Computed values

1. rubidium ferrate (Rb2FeO4) [Cmcm], AFM stacking of FM (001) layers: DFT-PBEsol net magnetization 0.0 Bohr magnetons per atom
2. PuCo2Si2 [Fmmm], [100] axis strained uniaxially by +1.5%: PBEsol+SOC net magnetization 0.0 Bohr magnetons per atom
3. Ba2MnNbO6 [Fm-3m], spin-polarized, FM: DFT-HSE06 net magnetization 0.4 Bohr magnetons per atom
4. Fe5Ge [P-3m1], (11-20) plane strained biaxially by -0.5%: DFT-r2SCAN net magnetization 2.0 Bohr magnetons per atom
5. Fe3Co3Pt2 [Pmm2]: WC net magnetization 1.7 Bohr magnetons per atom
6. TaNbV2Se6 [R3]: v2-sregTM net magnetization 0.3 Bohr magnetons per atom
7. MnIrO4 [C2/m]: MS-B86bl (remark: doubtful) net magnetization 0.3 Bohr magnetons per atom
8. C36H22Br3N10 [P-1], under an applied pressure of 0.5 GPa: rVV10 net magnetization 0.0 Bohr magnetons per atom
9. C15 TaCo2 [Fd-3m]: DFT-r2SCAN net magnetization 1.0 Bohr magnetons per atom
10. MnCu4Hg5 [P4/mmm]: MS-PBEl net magnetization 0.4 Bohr magnetons per atom
11. Co6ZnGe [P4/mmm], spin-polarized, FM: mTASK net magnetization 1.4 Bohr magnetons per atom
12. VMn2GaO6 [R3], (0001) plane strained biaxially by -0.8%: DFT-HSE06 net magnetization 1.0 Bohr magnetons per atom
13. Fe2Rh5Pt [I4/mmm], (001) plane strained biaxially by +3%: DFT-r2SCAN net magnetization 1.1 Bohr magnetons per atom
14. Ni5Mn2Sb [I4/mmm]: LAK net magnetization 0.0 Bohr magnetons per atom
15. BaOsF6 [R-3m], at 5 GPa: DFT (LDA) net magnetization 0.2 Bohr magnetons per atom
16. BaEuAg2Cu2Ge4 [C222], [001] axis strained uniaxially by +1%: DFT-r2SCAN net magnetization 0.7 Bohr magnetons per atom
17. Ruddlesden–Popper Sr3V2O7 [I4/mmm], [100] axis strained uniaxially by +1.2%: DFT-PBEsol net magnetization 0.0 Bohr magnetons per atom
18. Fe3Sn2 [R-3m], +3% axial strain along [0001] at fixed cross-section: DFT-PBEsol net magnetization 1.2 Bohr magnetons per atom; vs experiment: unstrained Fe3Sn2 (R-3m): net moment = 1.18 μB/atom (roughly, at 5 K)
19. Hf2FeIn [P4/mmm]: PBEsol+SOC net magnetization 0.0 Bohr magnetons per atom
20. Fe3In [P63/mmc], parallel magnetic moments: rev-vdW-DF2 net magnetization 1.7 Bohr magnetons per atom
21. Ba2CoPtN [P4/mmm], in the unit cell of Ca2CoPtN: WC (remark: doubtful) net magnetization 0.0 Bohr magnetons per atom
22. Ti3CrTe6 [R-3]: AM05 net magnetization 0.4 Bohr magnetons per atom
23. Ba2LaCoO6 [Fm-3m], +1% biaxial strain in the (001) plane: vdW-DF2 net magnetization 0.2 Bohr magnetons per atom
24. KIn2TiCl6 [R3], [1-100] axis strained uniaxially by -2%: DFT-HSE06 net magnetization 0.1 Bohr magnetons per atom